First-principles data

Q: What does r2SCAN give for LaFeGa5 [P4/mmm] (remark: not the ground state; doubtful)?
A: The volume is 18.6 Å³/atom.

Task: estimate the PBEsol result for ZrNi2Sn [P63/mmc].
Answer: volume 15.6 Å³/atom
Measurements on ZrNi2Sn (Fm-3m) find a volume of 15.38 Å³/atom (diffraction).

Task: estimate the PBEsol result for L12 PtCu3.
Answer: volume 12.3 Å³/atom

Q: What does PBEsol give for ZnSb2 [Immm]?
A: The volume is 24.0 Å³/atom.

Q: What does HSE06 give for ordered Sn0.4Si0.1Ge0.5 [Imm2] (-1% biaxial strain in the (010) plane)?
A: The volume is 26.8 Å³/atom.

Task: estimate the LDA result for CaSb2 (calcium diantimonide) [P21/m].
Answer: volume 26.6 Å³/atom

Q: What does r2SCAN give for BiSbIn2O6 [Pmn21]?
A: The volume is 13.6 Å³/atom.

Q: What does LDA give for MgCd2HgSSe3 [Pm]?
A: The volume is 25.8 Å³/atom.

Task: estimate the r2SCAN result for Ta2Nb4Mo3W3 [Cm].
Answer: volume 16.7 Å³/atom

Q: What does LDA give for LiHfPtIn [F-43m]?
A: The volume is 16.1 Å³/atom.

Q: What does CHGNet 0.3.0 (machine-learned potential) give for VFe3 [Pm-3m]?
A: The volume is 11.1 Å³/atom.

Task: estimate the r2SCAN result for CsRbHgF6 [P3m1].
Answer: volume 18.3 Å³/atom

Task: estimate the HSE06 result for MnPt2 [Immm] (remark: not the ground state).
Answer: volume 15.4 Å³/atom

Q: What does PET-MAD-S 1.6 (machine-learned potential) give for Li2HgBr4 [I-42m] (at 0.5 GPa)?
A: The volume is 28.1 Å³/atom.

Q: What does PBEsol give for BeMg3SeS3 [Cm]?
A: The volume is 21.1 Å³/atom.

Task: estimate the PBEsol result for C15 ZrCo2 (+1.6% uniaxial strain along [001]).
Answer: volume 13.2 Å³/atom
When unstrained ZrCo2 (Fd-3m) is measured, the volume is 13.89 Å³/atom (diffraction).